DFT results

rVV10 run on h-BN finished: average volume per atom = 9.1 Å³/atom [lab value: volume 9.04 Å³/atom (diffraction)]
DFT (PBEsol) run on CuScTe2 in P-421m finished: bulk elastic modulus = 56 GPa
rSCAN run on Ag2Nb in P6/mmm, at 12 gigapascals finished: mean density of states in a window of roughly ±0.2 eV centred on EF = 0.268 states/eV per atom, avg. Fermi velocity vF = 5.796 10⁵ m/s
r2SCAN+D3(BJ)-ATM run on Rh4As4Te3S in Cm finished: heat of formation = -0.57 eV atom⁻¹
DFT-LDA run on tetradymite-type Sb2SeTe2, shear strain of +6.75% between the [1-100] and [0001] directions finished: lowest zone-centre optic mode frequency (negative when imaginary) = 46.06 1/cm
DFT (r2SCAN) run on Hg2MgSe2Te in Cmc21 (remark: doubtful: the gap is so narrow that the bands may be crossed or inverted) finished: calculated lowest direct bandgap = 0.075 eV
DFT (PBEsol) run on MnCaCs2Br6 in P-3m1 finished: calculated VBM–CBM gap = 1.68 eV
rVV10 run on Si3GeS4Se4 in Imm2 finished: electron effective mass = 0.27 m0
RPA@r2SCAN run on CoLaH6 in R-3m finished: heat of formation = -0.35 eV atom⁻¹
DFT (PBEsol) run on ordered Mg0.875Zn0.125 in Fm-3m finished: lowest zone-centre optic mode frequency (negative when imaginary) = 77.02 1/cm, EPC constant λ = 0.373, mean free path le of conduction electrons at 300 K = 15.39 nm
PBEsol+SOC run on CoNbO3 in R-3 finished: net spin moment = 0.00 Bohr magnetons per atom
WC run on Mg2OS in Pmmn, at 2 GPa finished: calculated VBM–CBM gap = 3.24 eV